{"formula": "GaAl4", "sg": "C2/m", "xc": "DFT (PBEsol)", "heat of formation [eV per atom]": 0.01}
{"formula": "YCuOTe", "sg": "P3m1", "xc": "MACE-MPA-0 (machine-learned potential)", "bulk elastic modulus [GPa]": 61}
{"formula": "InGaN2", "sg": "Pmc21", "xc": "MACE-MPA-0+D3(BJ) (machine-learned potential)", "heat of formation [eV per atom]": -0.32}
{"formula": "WNb2", "sg": "P-3m1", "case": "Mn substituting for W, under +1% of biaxial strain in the (0001) plane ({111} on the underlying cubic axes), 1 in 9", "xc": "DFT (PBE)", "DOS near EF (about ±0.4 eV) [states/eV per atom]": 0.873}
{"formula": "SnPS3", "sg": "R-3", "case": "2D sheet, 1-layer-thick film", "xc": "SCAN", "E_vac − E_CBM [eV]": 4.07}
{"formula": "LaPt4In", "sg": "I-4m2", "case": "neutral La vacancy, under +1% of biaxial strain in the (001) plane, 24-atom cell", "xc": "DFT (PBEsol)", "remark": "doubtful: the average over energy may be far from the value at the Fermi level itself, and can even change the other way", "DOS near EF (about ±0.4 eV) [states/eV per atom]": 0.430}
{"formula": "Rh3Pt5", "sg": "I4/mmm", "xc": "DFT (PBE)", "heat of formation [eV per atom]": -0.01}
{"formula": "GeSi3C3Sn", "sg": "P3m1", "case": "(11-20) face, film thickness 6.8 Å", "xc": "PBEsol+D3", "electron work function [eV]": 4.50}
{"formula": "Al2GaInN4", "sg": "Pm", "case": "neutral Al-site vacancy (site 2 of 2), 32 atoms/cell", "xc": "DFT (PBEsol)", "total magnetization of the cell [Bohr magnetons]": 3, "maximum local spin moment [Bohr magnetons]": 0.436}
{"formula": "Ti2SrBaO6", "sg": "Fm-3m", "xc": "WC", "remark": "doubtful: the cell and its end members may not have kept one structure", "formation energy referenced to the I4/mcm phases of SrTiO3 and BaTiO3 [meV per atom]": 8.127}
{"formula": "η-Zn2Mg", "xc": "r2SCAN meta-GGA", "remark": "doubtful", "DOS near EF (about ±0.4 eV) [states/eV per atom]": 0.245}
{"formula": "NbTaSe8", "sg": "P422", "xc": "DFT (PBE)", "DOS near EF (about ±0.4 eV) [states/eV per atom]": 0.257}
{"formula": "Si3GeO8", "sg": "P3m1", "xc": "PBEsol+D3(BJ)", "remark": "doubtful: it includes the strain energy of another functional's geometry", "formation energy referenced to the P63/mmc phases of SiO2 and GeO2 [meV per atom]": 14.30}
{"formula": "rhombohedral Bi", "sg": "R-3m", "xc": "DFT (PBE)", "average volume per atom [Å³/atom]": 36.7, "lab value": "volume 35.07 Å³/atom (78 K, diffraction)"}
{"formula": "W2Mo", "sg": "Cmmm", "case": "(010) surface, 19.1 Å film", "xc": "EAM (force field)", "surface energy σ [J m⁻²]": 2.68}
{"formula": "Li2TaNbO6", "sg": "R-3", "case": "Hf substituting for Nb, 1 in 4", "xc": "HSE06 hybrid DFT", "remark": "doubtful", "total magnetization of the cell [Bohr magnetons]": 1}